DFT results

compound  space group  case  theory  remark  result  experimental value
FeNbO<sub>4</sub>  No. 65  -  PBEsol  not the ground state; doubtful  electronic DOS in a window of about ±0.2 eV centered on the Fermi energy 0.283 states/eV per atom; spin polarization around the Fermi energy -27.42 %; maximum site-projected spin moment 3.887 μ_B  -
Zn<sub>4</sub>SSe<sub>2</sub>Te  No. 82  -  PBE  -  cell volume per atom 24.1 Å^3/atom  -
VNbTe<sub>5</sub>  No. 38  -  PBE  -  computed E<sub>gap</sub> 0.00 eV  -
GeGaSbSe<sub>4</sub>  No. 119  -  PET-OMat-S (machine-learned potential)  -  formation energy from the elements -0.18 eV/atom  -
MoVS<sub>4</sub>  No. 187  -  r²SCAN  -  electronic DOS in a window of about ±0.2 eV centered on the Fermi energy 0.094 states/eV per atom; spin polarization around the Fermi energy -50.22 %; maximum site-projected spin moment 0.971 μ_B  -
AlCu  No. 187  -  PBEsol  -  cell volume per atom 13.3 Å^3/atom  AlCu (C2/m): volume = 14.03 Å³/atom (diffraction)
In<sub>4</sub>P<sub>3</sub>N  No. 215  -  SevenNet-l3i5 (machine-learned potential)  -  theoretical Vickers hardness (H<sub>v</sub>, empirical model) 4.119 GPa; isotropic aggregate V<sub>P</sub> 4.355 km/s; v<sub>t</sub> (polycrystal) 2.313 km/s; Debye temperature (elastic) 270.4 K  -
rhombohedral BaTiO<sub>3</sub>  -  -1.5% uniaxial strain along [0001]  rigid-ion Morse (force field)  doubtful  E(ε) − E(0) 2.826 meV per atom; axial stress under uniaxial loading (tensile positive) -4.726 GPa  -